DFT results

| Compound | Symmetry | System | Functional | Remark | Result | measured |
|---|---|---|---|---|---|---|
| AgAl5S8 | F-43m | at 9 GPa | GGA-PBE | - | harmonic average of the effective mass of holes over crystal directions 0.919 m_e | - |
| B2 W<sub>0.5</sub>Mo<sub>0.5</sub> | - | - | SCAN | - | density of states within about 0.2 eV of the Fermi energy 0.434 states/eV per atom; average v<sub>F</sub> 6.915 10⁵ m/s | - |
| defect chalcopyrite cadmium gallium telluride | I-4 | - | HSE06@PBE | - | computed minimum vertical band gap 1.664 eV | - |
| Cr3Si-type GeV<sub>3</sub> | - | on the lattice of V3Si | GGA-PBE | - | density of states within about 0.2 eV of the Fermi energy 1.483 states/eV per atom; maximum local spin moment 0.000 Bohr magnetons | - |
| Al<sub>4</sub>NiPt<sub>3</sub> | R3 | +1.2% biaxial strain in the (0001) plane | GGA-PBEsol | - | E<sub>strain</sub> 3.890 meV per atom; ⟨σ<sub>∥</sub>⟩ (tension positive) 3.707 GPa | - |
| niobium(IV) oxide | - | 2D sheet | GGA-PBEsol | - | WF 7.10 eV | - |
| C<sub>3</sub>HfTaV | P-3m1 | -0.8% uniaxial strain along [0001] | GGA-PBE | - | mean atomic volume 10.9 Å^3/atom | - |
| AsCKO | R3m | - | GGA-PBEsol | - | minimum optical phonon frequency ω<sub>min</sub> at the Γ point (imaginary modes negative) 47.22 cm^-1; ⟨ε<sub>∞</sub>⟩ 2.893; static refractive index n(0) averaged over directions 1.701; n<sub>e</sub> − n<sub>o</sub> 0.315 | - |
| CoCuAl4 | P4/mmm | at 2.5 GPa | WC | - | density of states within about 0.2 eV of the Fermi energy 0.501 states/eV per atom | - |
| Cs2S | P63/mmc | - | GGA-PBEsol | - | C33 23.81 GPa; C44 11.27 GPa | - |
| YCo4Ni2Ga6 | Immm | - | GGA-PBE | - | E<sub>f</sub> -0.38 eV/atom | - |
| Lu2InN3 | Immm | - | SevenNet-0+D3(BJ) (machine-learned potential) | without LO-TO splitting | ω<sub>max</sub>(Γ) 513 cm^-1 | - |
| As<sub>2</sub>In<sub>3</sub>P | Pmm2 | -2% biaxial strain in the (001) plane | GGA-PBEsol | - | minimum optical phonon frequency ω<sub>min</sub> at the Γ point (imaginary modes negative) 37.17 cm^-1 | - |
| hawleyite (cadmium monosulfide) | - | - | GGA-PBE | - | bulk modulus K 54 GPa | CdS (wurtzite, P63mc): bulk modulus = 62 GPa (298 K) |
| S<sub>8</sub>SnTi<sub>3</sub> | P-4m2 | - | GGA-PBE | - | unit-cell parameter a 4.250 Å; unit cell dimension c 12.94 Å; crystallographic density D<sub>x</sub> 3.685 g/cc; mean distance to the closest neighbouring atom 2.432 Å; shortest S–neighbor distance in the first coordination shell 2.379 Å; first-shell S bond distance (max.) 2.534 Å | - |
| vanadium(II) sulfide | Cmcm | - | RPBE | doubtful: a missing or small moment may come from starting with too little spin, or none | mean atomic volume 13.8 Å^3/atom | VS (P63/mmc): volume = 14.21 Å³/atom (diffraction) |
| Ba<sub>2</sub>NiP<sub>3</sub>Sr | Cmce | - | GGA-PBE | - | maximum local spin moment 0.000 Bohr magnetons | - |
| ordered W<sub>0.5</sub>Mo<sub>0.5</sub>Se<sub>2</sub> | - | 2D sheet | GGA-PBEsol | - | m<sub>e</sub>* 0.45 m_e | - |
| AsIn<sub>2</sub>N | P3m1 | +0.75% biaxial strain in the (0001) plane | PET-OMat-S (machine-learned potential) | - | mean atomic volume 22.5 Å^3/atom | - |
| Al<sub>7</sub>Cu | Cmmm | - | GGA-PBE | doubtful: the k-mesh, or the interpolation on it, may be too coarse | density of states within about 0.2 eV of the Fermi energy 0.363 states/eV per atom | - |
| LiCdIn2 | F-43m | - | PET-MAD-S 1.6 (machine-learned potential) | - | minimum optical phonon frequency ω<sub>min</sub> at the Γ point (imaginary modes negative) 73.32 cm^-1 | - |
| ε-FeSi | P213 | - | GGA-PBEsol | - | mean atomic volume 10.8 Å^3/atom | - |
| GePtZr | F-43m | - | GGA-PBE | - | static dielectric constant 21.4 | - |
| strontium titanium trioxide | R3m | +1.5% biaxial strain in the (11-20) plane | GGA-PBE | - | mean atomic volume 12.6 Å^3/atom | unstrained SrTiO3 (Pm-3m): volume = 11.91 Å³/atom (diffraction) |
| CoLi<sub>6</sub>Sb<sub>2</sub> | P-62m | - | PET-OMat-S (machine-learned potential) | - | G<sub>Hill</sub> 14.26 GPa; aggregate Young's modulus Y (VRH) 37.31 GPa; C11 61.96 GPa; C12 20.76 GPa; C13 11.79 GPa; C33 78.64 GPa | - |
| LaIrGe3 | I4mm | at 6 GPa | DFT-LDA | - | mean atomic volume 18.3 Å^3/atom | - |
| Al4P3 | R-3m | - | optB88-vdW | doubtful: it includes the strain energy of another functional's geometry | E<sub>f</sub> -0.36 eV/atom | - |
| MoP<sub>4</sub>Ta<sub>2</sub>W | Pmm2 | +0.5% uniaxial strain along [100] | GGA-PBEsol | - | density of states within about 0.2 eV of the Fermi energy 0.431 states/eV per atom; E<sub>strain</sub> 0.272 meV per atom; applied uniaxial stress (σ > 0 for tension) 1.192 GPa | - |
| cubic lanthanum sesquioxide | - | +0.8% biaxial strain in the (111) plane | GGA-PBEsol | - | minimum optical phonon frequency ω<sub>min</sub> at the Γ point (imaginary modes negative) 76.23 cm^-1; ⟨ε<sub>∞</sub>⟩ 4.332; static refractive index n(0) averaged over directions 2.081; n<sub>e</sub> − n<sub>o</sub> 0.005 | unstrained La2O3 (P-3m1): electronic permittivity = 4 (from refractive index squared), refractive index = 1.89 (at 2000 nm) |
| hexagonal gallium monophosphide | - | - | GW (G₀W₀@LDA) | - | computed minimum vertical band gap 2.095 eV | GaP (wurtzite, P63mc): band gap = 2.13 eV (nanostructure, 4 K) |
| BrGePPb | Pmn2<sub>1</sub> | - | rev-vdW-DF2 | - | first-shell P bond distance (max.) 2.449 Å | - |
| BrClN<sub>2</sub>Zr<sub>2</sub> | Pmm2 | -0.8% biaxial strain in the (001) plane | PBE+D3(BJ) | without LO-TO splitting | ω<sub>max</sub>(Γ) 664 cm^-1 | - |